crystal  space group  system  theory  volume per atom [Å^3/atom]  experiment
Ru2Ge3  P-4c2  -  r2SCAN  15.3  volume 14.76 Å³/atom (diffraction)
InGeTe2  R-3m, #166  -1.5% (0001) biaxial strain  HSE06  27.7  -